HSE predicts that the (112̄0) surface of lanthanum zinc vanadium oxide La₂ZnVO₆ [R3̄, rhombohedral] (5.6 Å thick film) has a calculated band gap of 3.16 eV.
N12-SX predicts that the (010) surface of Bi₃PS₃ [P2₁/m, monoclinic] (10.2 Å thick film) has a calculated band gap of 0.48 eV.
GGA-PBEsol predicts that MgSc₂Au₂ intermetallic [P4/mbm, tetragonal] has a calculated band gap of 0.00 eV.
GGA-PBEsol gives the (112̄0) surface of scandium sulfide ScS [P6₃/mmc, hexagonal] (9.0 Å thick film) a calculated band gap of 0.00 eV. Experiment gives bulk ScS (Fm-3m) a band gap of 0 eV (metallic, no gap).
TPSSh predicts that chalcopyrite CdGeP₂ [I4̄2d, tetragonal] has a calculated band gap of 1.58 eV. Experiment gives it a band gap of 1.8 eV.
HSEsol predicts that Cs₄F₃Br [Pmmm, orthorhombic] has a calculated band gap of 5.60 eV.
HISS predicts that the (110) surface of TaB2 [I41/amd] (11.2 Å film) has a calculated band gap of 0.00 eV. In the lab, bulk TaB2 (phase not stated) shows a band gap of 0 eV (metallic, no gap).
GGA-PBEsol predicts that the barium manganese cobalt phosphide BaMnCoP₂ [I4̄m2, tetragonal] has a calculated band gap of 0.00 eV.
DFT-LDA predicts that Y₂Au₂Zn₃ intermetallic [C2/m, monoclinic] has a calculated band gap of 0.00 eV.
HSE predicts that a sheet of NiSe [P-3m1] (2 layers) has a calculated band gap of 0.00 eV.
HSE predicts that Ni3Pb [Pm-3m] has a calculated band gap of 0.00 eV.
HSE gives the (110) surface of calcium aluminum germanide Ca₃Al₂Ge₄ [C2/m, monoclinic] (11.5 Å thick film) a calculated band gap of 0.00 eV.
r²SCAN+D3(BJ) gives the (112̄0) surface of magnesium silver chloride MgAgCl₃ [R3̄, rhombohedral] (13.0 Å thick film) a calculated band gap of 3.43 eV.
DFT-LDA gives the (010) surface of scandium indium gallium nitride ScIn₂GaN₄ [Cm, monoclinic] (8.0 Å thick film) a calculated band gap of 0.00 eV.
DD-r²SCANH gives the indium bromide InBr₃ [C2/m, monoclinic] a calculated band gap of 4.92 eV.
HISS+SOC predicts that the (100) surface of GaIn₄P₄As [I4̄m2, tetragonal] (8.2 Å thick film) has a calculated band gap of 1.95 eV.
GGA-PBEsol gives the (101̄0) surface of Sr₂Ni₃ intermetallic [P3̄m1, trigonal] (7.0 Å thick film) a calculated band gap of 0.00 eV.
HISS+SOC gives the (100) surface of indium gallium aluminum arsenide InGa₃Al₂As₆ [C2, monoclinic] (6.1 Å thick film) a calculated band gap of 1.11 eV.
DFT-LDA gives ZrIrNiAl intermetallic [F4̄3m, cubic] a calculated band gap of 0.00 eV.
HSE predicts that MnPtF6 [R-3] (remark: not the ground state) has a calculated band gap of 2.71 eV.
GGA-PBEsol predicts that the (110) surface of In₃Ga₂Sn₂ intermetallic [C2/m, monoclinic] (9.1 Å thick film) has a calculated band gap of 0.00 eV.
HSE predicts that the (101) surface of Hg₂SiTe₄ [I4̄2m, tetragonal] (11.1 Å thick film) has a calculated band gap of 1.82 eV.
PBEsol+DMFT predicts that Fe₃Pd₅ intermetallic [P4/mmm, tetragonal] has a calculated band gap of 0.00 eV.
BEEF-vdW predicts that the (110) surface of rocksalt DyS (3.9 Å thick film) (remark: not the ground state) has a calculated band gap of 0.00 eV.